Computed values

Q: What does HSE06+D3(BJ) give for a neutral Ga vacancy (next to 1 Ga and 3 Se) in a sheet of Ga2SeS (36-atom cell)?
A: The theoretical maximum gap around the Fermi energy is 1.869 eV, the theoretical gap between the highest occupied and lowest unoccupied levels is 0.574 eV, the total spin magnetic moment of the cell is 1 Bohr magnetons and the largest local spin magnetic moment μ$_{spin}$ is 0.260 Bohr magnetons.

Q: What does GFN1-xTB (tight binding) give for a Ga substitutional on Si (site 4 of 6) in triclinic GeSi$_{11}$ (P1) (1 in 33)?
A: The theoretical maximum gap around the Fermi energy is 0.332 eV and the theoretical gap between the highest occupied and lowest unoccupied levels is 0.000 eV.

Q: What does HSE06@PBE give for Ge2SSe (P21/m)?
A: The theoretical maximum gap around the Fermi energy is 1.597 eV and the theoretical gap between the highest occupied and lowest unoccupied levels is 1.597 eV.
In experiments on Ge2SSe (alloy, Pnma), the band gap is 1.38 eV (polarised absorption and photoreflectance).

Task: estimate the PBE result for a neutral missing In atom in trigonal InGaAlP$_{3}$ (P3m1) (24-atom cell).
Answer: theoretical maximum gap around the Fermi energy 0.971 eV and theoretical gap between the highest occupied and lowest unoccupied levels 0.000 eV

Q: What does PBE0@PBE give for a neutral Se-on-S antisite in GeSSe (C2) (36-atom cell)?
A: The theoretical maximum gap around the Fermi energy is 3.143 eV and the theoretical gap between the highest occupied and lowest unoccupied levels is 3.143 eV.

Q: What does PBEsol give for O substituting for N (site 4 of 8) in Ge2SiN4 (Pm) (1 in 16)?
A: The theoretical maximum gap around the Fermi energy is 2.441 eV and the theoretical gap between the highest occupied and lowest unoccupied levels is 0.000 eV.

Q: What does HSE06@PBE give for an In substitutional on Sr in cubic strontium fluoride (1 in 8)?
A: The theoretical maximum gap around the Fermi energy is 4.844 eV, the theoretical gap between the highest occupied and lowest unoccupied levels is 1.188 eV, the total spin magnetic moment of the cell is 1 Bohr magnetons and the largest local spin magnetic moment μ$_{spin}$ is 0.343 Bohr magnetons.

Task: estimate the HSE06@PBE result for a Sn substitutional on Zr (site 1 of 3) in hexagonal zirconium monocarbide (P6$_{3}$mc) (1 in 18).
Answer: theoretical maximum gap around the Fermi energy 1.355 eV and theoretical gap between the highest occupied and lowest unoccupied levels 1.355 eV

Q: What does PBE0@PBE give for tetragonal potassium tetrabromopalladate (P4/mmm) (remark: doubtful)?
A: The theoretical maximum gap around the Fermi energy is 3.317 eV.
When it is measured, the optical gap is 1.82 eV (single crystal, 8 K, optical absorption).

Q: What does LDA give for a neutral missing Mg atom in rhombohedral MgMnTi$_{2}$O$_{6}$ (R3) (40-atom cell)?
A: The theoretical maximum gap around the Fermi energy is 0.858 eV and the theoretical gap between the highest occupied and lowest unoccupied levels is 0.000 eV.

Q: What does HSE06 give for Ca2PbO4 (Pbam)?
A: The theoretical maximum gap around the Fermi energy is 2.729 eV and the theoretical gap between the highest occupied and lowest unoccupied levels is 2.729 eV.
Experiment gives it a band gap of 2.94 eV (orthorhombic, powder).

Task: estimate the mBJ result for a C substitutional on N (site 1 of 2) in β-silicon nitride (P6$_{3}$/m) (1 in 16) (remark: doubtful).
Answer: theoretical maximum gap around the Fermi energy 2.294 eV
In the lab, undoped Si3N4 (amorphous) shows a band gap of 5.0 eV (298 K).

Task: estimate the PBE result for hexagonal ordered In$_{0.5}$Ga$_{0.5}$S (P$\bar{6}$m2).
Answer: theoretical maximum gap around the Fermi energy 1.044 eV and theoretical gap between the highest occupied and lowest unoccupied levels 1.044 eV

Task: estimate the PBE0@PBE result for a neutral In-on-Ga antisite in InGaY2N4 (P-42m) (32-atom cell).
Answer: theoretical maximum gap around the Fermi energy 2.266 eV and theoretical gap between the highest occupied and lowest unoccupied levels 2.266 eV

Q: What does PBE give for Sb substituting for Ge in rutile GeO2 (P42/mnm) (under -2% of biaxial strain in the (001) plane, 1 in 8)?
A: The theoretical maximum gap around the Fermi energy is 0.770 eV and the theoretical gap between the highest occupied and lowest unoccupied levels is 0.000 eV.
Experiment gives undoped GeO2 (rutile, P42/mnm) a band gap of 4.68 eV.

Task: estimate the r2SCAN+rVV10 result for hexagonal WSeTe (P$\bar{6}$m2).
Answer: theoretical maximum gap around the Fermi energy 0.792 eV and theoretical gap between the highest occupied and lowest unoccupied levels 0.792 eV

Q: What does LDA give for a Sn substitutional on In in monoclinic ordered Sc$_{0.75}$In$_{0.25}$N (C2/m) (1 in 4)?
A: The theoretical maximum gap around the Fermi energy is 0.711 eV and the theoretical gap between the highest occupied and lowest unoccupied levels is 0.000 eV.

Task: estimate the r2SCAN+D3(BJ)-ATM result for a neutral As vacancy (site 2 of 2) in In2Al2As3P (Fmm2) (40-atom cell).
Answer: theoretical maximum gap around the Fermi energy 0.807 eV and theoretical gap between the highest occupied and lowest unoccupied levels 0.000 eV

Task: estimate the r2SCAN+rVV10 result for a Ga substitutional on Sn in cubic ordered Sn$_{0.125}$Si$_{0.375}$Ge$_{0.5}$ (P$\bar{4}$3m) (1 in 4).
Answer: theoretical maximum gap around the Fermi energy 0.520 eV and theoretical gap between the highest occupied and lowest unoccupied levels 0.000 eV

Task: estimate the LDA result for WMoS2Te2 (P3m1).
Answer: theoretical maximum gap around the Fermi energy 0.365 eV and theoretical gap between the highest occupied and lowest unoccupied levels 0.365 eV

Task: estimate the PBE0+D4 result for a neutral missing Be atom (site 5 of 5) in monoclinic Be$_{5}$ZnO$_{6}$ (Cm) (36-atom cell).
Answer: theoretical maximum gap around the Fermi energy 5.762 eV, theoretical gap between the highest occupied and lowest unoccupied levels 0.000 eV, total spin magnetic moment of the cell 2 Bohr magnetons and largest local spin magnetic moment μ$_{spin}$ 0.349 Bohr magnetons

Q: What does HSE06+D3(BJ) give for monoclinic Ga$_{4}$AsPSb$_{2}$ (Pm)?
A: The theoretical maximum gap around the Fermi energy is 0.726 eV and the theoretical gap between the highest occupied and lowest unoccupied levels is 0.726 eV.

Task: estimate the HSE06 result for a neutral missing Te atom in β-tin(II) telluride (32-atom cell).
Answer: theoretical maximum gap around the Fermi energy 0.257 eV and theoretical gap between the highest occupied and lowest unoccupied levels 0.257 eV
Measurements on undoped SnTe (NaCl type, Fm-3m) find a band gap of 0.3 eV.

Q: What does HSE06@PBE give for trigonal ordered Si$_{0.5}$Ge$_{0.5}$ (P3m1)?
A: The theoretical maximum gap around the Fermi energy is 1.070 eV and the theoretical gap between the highest occupied and lowest unoccupied levels is 1.070 eV.
In experiments on Si0.5Ge0.5 (alloy, amorphous), the optical gap is 1.43 eV (film, hydrogenated a-Si,Ge:H, about 50 at.% Ge, magnetron sputtered, Tauc plot).

Q: What does PBE give for a neutral missing Al atom (site 1 of 2) in gamma-alane (48-atom cell)?
A: The theoretical maximum gap around the Fermi energy is 2.364 eV and the theoretical gap between the highest occupied and lowest unoccupied levels is 0.078 eV.
When undoped AlH3 (R-3c) is measured, the optical gap is 3.72 eV (powder, UV-vis diffuse reflectance absorption edge).

Task: estimate the r2SCAN result for a neutral missing S atom in spinel cadmium chromium sulfide (28-atom cell).
Answer: theoretical maximum gap around the Fermi energy 0.987 eV and theoretical gap between the highest occupied and lowest unoccupied levels 0.987 eV
When undoped CdCr2S4 (spinel, Fd-3m) is measured, the optical gap is 1.57 eV (optical measurements).

Q: What does r2SCAN give for monoclinic GeSiN$_{2}$O (P2$_{1}$)?
A: The theoretical maximum gap around the Fermi energy is 4.434 eV and the theoretical gap between the highest occupied and lowest unoccupied levels is 4.434 eV.

Task: estimate the HSEsol result for C substituting for Ge in GeSi2 (P-3m1) (1 in 8).
Answer: theoretical maximum gap around the Fermi energy 0.767 eV and theoretical gap between the highest occupied and lowest unoccupied levels 0.767 eV

Q: What does PBE give for Pb substituting for Bi in LiBiSn2O6 (R3) (1 in 4)?
A: The theoretical maximum gap around the Fermi energy is 1.943 eV and the theoretical gap between the highest occupied and lowest unoccupied levels is 0.106 eV.

Task: estimate the PBE0@PBE result for a K substitutional on Rb in tetragonal ordered Rb$_{0.5}$Na$_{0.5}$H (P4/mmm) (1 in 8).
Answer: theoretical maximum gap around the Fermi energy 3.723 eV and theoretical gap between the highest occupied and lowest unoccupied levels 3.723 eV

Task: estimate the PBE0@PBE result for a neutral O interstitial in CsRbGeF6 (F-43m) (36-atom cell).
Answer: theoretical maximum gap around the Fermi energy 7.096 eV and theoretical gap between the highest occupied and lowest unoccupied levels 7.096 eV

Task: estimate the HSE06 result for GeSi3 (R3).
Answer: theoretical maximum gap around the Fermi energy 0.992 eV and theoretical gap between the highest occupied and lowest unoccupied levels 0.992 eV